Calculated properties

According to r²SCAN+rVV10, ReS4Sn in Pmma has a mean atomic volume of 20 Å^3/atom.

According to r²SCAN, CsCuF3 in P4/mbm has a mean atomic volume of 16 Å^3/atom.

At the DFT-LDA level, Ni3S2 in R32 shows a mean atomic volume of 13 Å^3/atom. In the lab, it shows a volume of 13.60 Å³/atom (diffraction).

At the r²SCAN level, Cu3Pt2Sc3 in P-62m shows a mean atomic volume of 17 Å^3/atom.

According to GGA-PBEsol, CaGaInPd2 in P4/nmm has a mean atomic volume of 20 Å^3/atom.

At the r²SCAN level, Ca10N4SSe3 in P1 shows a mean atomic volume of 22 Å^3/atom.

At the GGA-PBEsol level, AlSn2Ti5 in I4/mcm shows a mean atomic volume of 18 Å^3/atom.

At the SevenNet-0 (machine-learned potential) level, PtS7Sn3Te in R3m shows a mean atomic volume of 25 Å^3/atom.